Compound, Space group, Case, Functional, Remark, Result, experimental value
tetragonal HfTi2Si2 (100), P4/mbm, 6.9 Å thick film, MACE-MPA-0 (machine-learned potential), -, specific surface energy 2.22 J m⁻², -
Sc2MnGe2, P4/mbm, "(100) surface, 6.5 Å film", r²SCAN+rVV10, not the ground state; doubtful: it includes the strain energy of another functional's geometry, specific surface energy 1.83 J m⁻², -
triclinic As5P3, P1, -, vdW-DF2, -, bulk modulus B 24 GPa, -
hexagonal Ba3Ga2Al3, P6_3/mmc, "lithium-for-gallium substitution, site fraction 1/8", TM, doubtful: it includes the strain energy of another functional's geometry, substitution energy E_sub 1.29 eV, -
Ta2AlO6, P42/mnm, "(100) surface, 9.3 Å film", DFT (LDA), doubtful: it includes the strain energy of another functional's geometry, specific surface energy 1.38 J m⁻², -
tetragonal MgCdS2, P-4m2, -, TM, -, atomic volume 23.7 Å3/atom, -
C49 ZrSi2, -, "scandium-for-zirconium substitution, Sc doping level: 10%", r²SCAN+SOC, -, density of states within about 0.4 eV of the Fermi energy 0.212 states/eV per atom, -
tetragonal Y8AuGe5, I-4, "neutral yttrium monovacancy (next to 1 Au and 2 Ge), 28-atom supercell, referenced to the pure elements", BEEF-vdW, doubtful: it includes the strain energy of another functional's geometry, defect formation enthalpy ΔH_f 2.29 eV, -
rock salt InP, -, "titanium-for-indium substitution, site fraction 1/16", hybrid DFT (HSE06), -, density of states within about 0.4 eV of the Fermi energy 0.332 states/eV per atom, -
trigonal BaSbAsO6, P312, "neutral oxygen monovacancy, 27-atom supercell, referenced to the pure elements", DFT (LDA), doubtful: it includes the strain energy of another functional's geometry, defect formation enthalpy ΔH_f 3.44 eV, -
cubic Mg2ScPd, F-43m, -, DFT (PBEsol), without LO-TO splitting, top zone-centre optical mode 293 cm-1, -
hexagonal Ba3RuN3, P6_3/m, "neutral nitrogen self-interstitial, 28-atom supercell, referenced to the pure elements", SOGGA, doubtful: it includes the strain energy of another functional's geometry, defect formation enthalpy ΔH_f -0.18 eV, -
Sc2O2ClBr, -, "Se substituting for Br in a sheet, 1 in 4", HSEsol, -, calculated largest eigenvalue gap in the neighborhood of the Fermi level 2.267 eV; calculated gap between the highest occupied and lowest unoccupied levels 1.387 eV; cell spin magnetic moment 1 μB; maximum spin magnetic moment on a single atom 0.657 μB, -
tetragonal Ni4ZnAl3 (110), P4/mmm, 10.1 Å thick film, SG4, -, workfunction 4.74 eV, -
orthorhombic Ti2Ni3Si4 (110), Cmce, 4.7 Å thick film, BEEF-vdW, -, density of states within about 0.2 eV of the Fermi energy 0.794 states/eV per atom, -
Hf2TiSe2Te4, -, "arsenic-for-tellurium substitution (next to 3 Hf) in a sheet, site fraction 1/12", hybrid DFT (HSE06), -, density of states within about 0.4 eV of the Fermi energy 0.111 states/eV per atom, -
tetragonal CaAg2AlS4, I-42m, "neutral silver monovacancy, supercell of 32 atoms", SCAN, -, density of states within about 0.4 eV of the Fermi energy 0.261 states/eV per atom, -
rhombohedral Au6CuSn12 (10-11), R-3, 7.7 Å thick film, r²SCAN+rVV10, -, specific surface energy 0.74 J m⁻², -
trigonal ScZrSi, P31m, "aluminum-for-silicon substitution (next to 6 Sc and 3 Zr), site fraction 1/18", hybrid DFT (HSE06), -, density of states within about 0.4 eV of the Fermi energy 0.736 states/eV per atom, -
monoclinic Ge3Si, C2, "aluminum-for-silicon substitution (next to 3 Ge and 1 Si), site fraction 1/6", hybrid DFT (HSE06), -, calculated largest eigenvalue gap in the neighborhood of the Fermi level 0.950 eV; calculated gap between the highest occupied and lowest unoccupied levels 0.000 eV, -
cubic HInO2, P2_13, "neutral indium monovacancy, supercell of 64 atoms", hybrid DFT (HSE06), -, calculated largest eigenvalue gap in the neighborhood of the Fermi level 2.824 eV; calculated gap between the highest occupied and lowest unoccupied levels 2.824 eV; cell spin magnetic moment 3 μB; maximum spin magnetic moment on a single atom 0.814 μB, "HInO2 (Pmn21): optical gap = 3.7 eV (at an unstated temperature, by diffuse reflectance, on a powder)"
Y2Hf3Zn2, R3m, "In substituting for Zn (next to 4 Hf, 4 Y and 3 Zn), 1 in 8", rev-vdW-DF2, doubtful: it includes the strain energy of another functional's geometry, substitution energy E_sub 0.14 eV, -
FrRb2TaTe4, I-42m, "(100) surface, 8.7 Å film", PET-MAD-S 1.6+D3(BJ) (machine-learned potential), -, specific surface energy 0.25 J m⁻², -
orthorhombic Sr3PdP4, Immm, "calcium-for-strontium substitution (8-fold site), site fraction 1/12", DFT (PBEsol), -, density of states within about 0.4 eV of the Fermi energy 0.300 states/eV per atom, -
TiCoNi6, P4/mmm, -, DFT (LDA), -, "density of states within about 0.4 eV of the Fermi energy 1.141 states/eV per atom; spin polarization P close to the Fermi level -49.44 %; maximum spin magnetic moment on a single atom 1.699 μB; magnetocrystalline anisotropy energy (positive for an easy axis) -0.044 meV per atom; volumetric magnetocrystalline anisotropy K_mc (positive for easy axis, negative for easy plane) -0.672 MJ/m³; orbital magnetic moment μ_L of the most magnetic species 0.129 μB", -
tetragonal Zr4AuGa (101), P4/mcc, 8.4 Å thick film, DFT (PBEsol), -, specific surface energy 1.74 J m⁻², -
monoclinic Ti4Nb2Ni9, Cm, -, DFT (r2SCAN), -, density of states within about 0.4 eV of the Fermi energy 0.863 states/eV per atom; enthalpy of mixing ΔH_mix from the C2/m end members Ti2Ni3 and Nb2Ni3 3.827 meV per atom, -
Cs4RuO4, I4/m, -, hybrid DFT (HSE06), not the ground state, E_form -1.18 eV/atom, -
tetragonal CrGeO4, I4_1md, -, DFT (r2SCAN), -, magnetization M 0.33 μB/atom, -
trigonal Zr3TiVGe3, P-31m, "arsenic-for-germanium substitution, site fraction 1/12", r²SCAN+SOC, doubtful: it includes the strain energy of another functional's geometry, substitution energy E_sub -0.58 eV, -
monoclinic EuLaI4, C2/c, "chlorine-for-iodine substitution (site 2 of 2), site fraction 1/16", hybrid DFT (HSE06), doubtful, density of states within about 0.4 eV of the Fermi energy 0.118 states/eV per atom, -
trigonal MgYAl4 (10-10), P-3m1, 14.3 Å thick film, GAM, -, density of states within about 0.2 eV of the Fermi energy 0.547 states/eV per atom, -